RePd2 in Cmcm, #63, cell parameters taken from ReNi2 by r2SCAN+SOC → calculated bandgap energy 0.00 eV
HgBe3S2Se2 in Pmm2, #25, (001) in-plane biaxial strain of +1.6% by evGW0@r2SCAN → calculated bandgap energy 2.85 eV
GaBi3SeTe5 in Pm, #6 by DFT (LDA) (remark: doubtful: the gap is so narrow that the bands may be crossed or inverted) → calculated bandgap energy 0.05 eV
Sr2ThCu2S5 in C2/m, #12 by HISS+SOC → calculated bandgap energy 2.20 eV
In2GaBi3 in I-4m2, #119 by HSEsol → calculated bandgap energy 0.00 eV
Rh3Ag2Sb in P-3m1, +2.4% biaxial strain in the (0001) plane, other dimensions held by DFT (LDA) → calculated bandgap energy 0.00 eV
BaSnTeO6 in P-6c2, #188 by DFT-PBEsol → calculated bandgap energy 2.72 eV
LaLu3N2Se2F2 in Cm by DFT-PBEsol → calculated bandgap energy 1.55 eV
Hg6SSe2Te3 in P3m1, #156 by WC → calculated bandgap energy 0.00 eV
BaSr2Hf3O9 in P4/mmm by DFT (LDA) → calculated bandgap energy 3.52 eV
HfZr5C3N3 in P3m1, on the lattice of HfNb5C3N3 by hybrid DFT (HSE06) → calculated bandgap energy 0.00 eV
Ga2B5N6P in R3m, #160 by HSE12s (remark: doubtful) → calculated bandgap energy 0.41 eV
POFCl2 in P21/c, at 4 GPa by HSE06+D3(BJ) → calculated bandgap energy 7.18 eV
MgSe in P42/mnm, #136 by hybrid DFT (HSE06) → calculated bandgap energy 3.62 eV [experimental value: MgSe (zincblende, F-43m): band gap 4.0 eV]
Cu in Fm-3m, #225, -1% uniaxial strain parallel to [001] by AM05 → calculated bandgap energy 0.00 eV [experimental value: unstrained Cu (Fm-3m): band gap 0 eV (a metal, no gap)]
Pb3SnSTe3 in R3m, #160, -1% uniaxial strain parallel to [0001] by hybrid DFT (HSE06) → calculated bandgap energy 0.75 eV